DFT results

When rock-salt SrO (Fm-3m) (at 6 GPa) is calculated with GGA-PBE, the calculated lowest direct bandgap is 3.332 eV. Experiment gives SrO (NaCl type, Fm-3m) at ambient pressure a smallest direct gap of 5.79 eV (single crystal, 2 K, direct gap at X point). When ordered W0.5Mo0.5Te2 (P-6m2) (at 2 GPa) is calculated with HSE06@PBE, the calculated lowest direct bandgap is 1.497 eV. We ran LDA on hexagonal lanthanum oxide (P-3m1) and found that its calculated lowest direct bandgap is 3.824 eV. In experiments on La2O3 (C-form, Ia-3), the optical gap is 5.6 eV (film, onset of strong absorption, UV absorption edge). When Ta2O5 (Cmmm) (+1% biaxial strain in the (100) plane, other dimensions held) is calculated with HSE06@PBE, the calculated lowest direct bandgap is 4.513 eV. When unstrained Ta2O5 (Amm2) is measured, the band gap is 4.0 eV (powder, diffuse reflectance).